{"formula": "Ti3V3MoCo", "sg": "R-3, #148", "xc": "DFT (r2SCAN)", "volume [Å³ per atom]": 14}
{"formula": "MnTe2", "sg": "Cmce", "case": "-0.8% biaxial strain in the (001) plane", "xc": "rev-vdW-DF2", "theoretical band gap [eV]": 0.0}
{"formula": "NaBaCoH6", "sg": "F-43m, #216", "case": "[110]–[001] shear strain: +3.38%", "xc": "DFT (r2SCAN)", "energy relative to the unstrained cell [meV/atom]": 0.512, "shear stress [GPa]": 0.466}
{"formula": "Ba3SrO4", "sg": "Amm2", "xc": "DFT (LDA)", "remark": "doubtful: it includes the strain energy of another functional's geometry", "energy of formation [eV per atom]": -2.7}
{"formula": "FrHgCu2S2", "sg": "C2/m", "xc": "DFT (r2SCAN)", "volume [Å³ per atom]": 29}
{"formula": "WCu2Al", "sg": "P4/mmm", "xc": "PET-OMat-S (machine-learned potential)", "shear modulus (Hill average) [GPa]": 82.61, "Young's modulus (Hill average) [GPa]": 213.6, "elastic constant C11 [GPa]": 286.5, "elastic constant C12 [GPa]": 114.2, "elastic constant C13 [GPa]": 146.1, "elastic constant C33 [GPa]": 186.5}
{"formula": "Hf4Mo", "sg": "R-3m", "xc": "DFT (LDA)", "density of states within about 0.2 eV of the Fermi level [states/eV per atom]": 0.874}
{"formula": "ScZr2Au3Al3", "sg": "Amm2, #38", "case": "lattice fixed to that of ScZr2Cu3Al3", "xc": "DFT (r2SCAN)", "density of states within about 0.2 eV of the Fermi level [states/eV per atom]": 0.336}
{"formula": "Ruddlesden-Popper Sr2TiO4", "sg": "I4/mmm", "case": "+3% uniaxial strain along [110]", "measured": "unstrained Sr2TiO4 (I4/mmm): volume 13.58 Å³/atom (diffraction)", "xc": "PET-OMat-S (machine-learned potential)", "volume [Å³ per atom]": 14}
{"formula": "Mn2NbVO8", "sg": "P2/m, #10", "xc": "DFT (PBEsol)", "volume [Å³ per atom]": 10}
{"formula": "Hf4NbS8Te2", "sg": "P3m1, #156", "case": "-1% [11-20] uniaxial strain", "xc": "rVV10", "density of states within about 0.4 eV of the Fermi level [states/eV per atom]": 0.313, "energy relative to the unstrained cell [meV/atom]": 0.810, "uniaxial stress, positive in tension [GPa]": -1.160}
{"formula": "HfSiO4", "sg": "F-43m, #216", "case": "-1.2% [110] uniaxial strain", "xc": "hybrid DFT (HSE06)", "theoretical smallest direct gap [eV]": 6.265}
{"formula": "Pd3Ga", "sg": "P63/mmc, #194", "xc": "MACE-MPA-0 (machine-learned potential)", "energy of formation [eV per atom]": -0.5}
{"formula": "MnRhCl6", "sg": "C2, #5", "case": "spin spiral with a rotation angle of 120°", "xc": "hybrid DFT (HSE06)", "largest spin moment on one atom [μB]": 3.917, "energy relative to the parallel start [meV per Mn atom]": 0.235}
{"formula": "B2CS", "sg": "I-42d", "xc": "SevenNet-0 (machine-learned potential)", "lowest optical phonon at the zone centre (negative if imaginary) [cm⁻¹]": 372.1}
{"formula": "MgFe2TaO6", "sg": "R3, #146", "xc": "DFT (r2SCAN)", "remark": "not the ground state; doubtful: the gap is so narrow that the bands may be crossed or inverted", "theoretical band gap [eV]": 0.1}